Calculated properties

crystal  space group  theory  direction-averaged μe at 300 K [cm² V⁻¹ s⁻¹]  300 K electron mobility averaged within the strain plane [cm² V⁻¹ s⁻¹]  electron drift mobility at 300 K, perpendicular to the strain plane [cm² V⁻¹ s⁻¹]  hole mobility μh at 300 K (averaged over directions) [cm² V⁻¹ s⁻¹]  μp (∥ strained plane, avg., 300 K) [cm² V⁻¹ s⁻¹]  hole mobility μ⊥ at 300 K (perpendicular to the strain plane) [cm² V⁻¹ s⁻¹]  lab value
monoclinic ZrS3  P2_1/m  PBEsol on HSE06 bands + SOC  51.03  72.14  8.796  31.84  42.46  10.60  electron mobility 10.3 cm²/(V s) (2.3e+16 carriers per cm³, 289 K, Hall mobility, Hall effect)